First-principles data

compound, space group, case, expt., functional, volume [Å³ per atom]
PbCdTe2, "P-6m2, No. 187", -, -, DFT (LDA), 38.0
MnFeNi2, "Pmmm, No. 47", -, -, MEAM (force field), 11.6
TiNbN2, I41/amd, -, -, DFT-PBEsol, 9.9
PdS2, Pbca, -2.4% biaxial strain in the (001) plane, unstrained PdS2 (Pbca): volume = 18.99 Å³/atom (diffraction), PBE+D3(BJ), 18.2
CdZn5S3Se3, Cm, -1.5% biaxial strain in the (100) plane, -, Stillinger-Weber (force field), 21.8
GeSi2O6, "C222, No. 21", -1.6% biaxial strain in the (001) plane, -, rigid-ion Morse (force field), 14.7
Ge5C, "P3m1, No. 156", -, -, MACE-MPA-0 (machine-learned potential), 19.3
defect chalcopyrite HgGa2Se4, -, +1% biaxial strain in the (001) plane, -, DFT (r2SCAN), 26.4
HgZnO2, "R3m, No. 160", -, -, DFT (LDA), 13.7
Ta5MoN6, "P-6m2, No. 187", +2.4% biaxial strain in the (0001) plane, -, DFT (r2SCAN), 11.1
InScN2, P3m1, -, -, DFT (r2SCAN), 15.0
GeSiO4, "C2, No. 5", -1% biaxial strain in the (001) plane, -, rigid-ion Morse (force field), 17.1
MnNiP, "P-62m, No. 189", +1.5% biaxial strain in the (0001) plane, -, DFT (LDA), 10.8
Zn4GeSiO8, "I-4, No. 82", -, -, DFT-PBEsol, 11.7
Na2PbO2, "C2/c, No. 15", -, -, SevenNet-l3i5 (machine-learned potential), 20.6
ScIn3Al2N6, "Cm, No. 8", -, -, PET-OMat-S (machine-learned potential), 13.9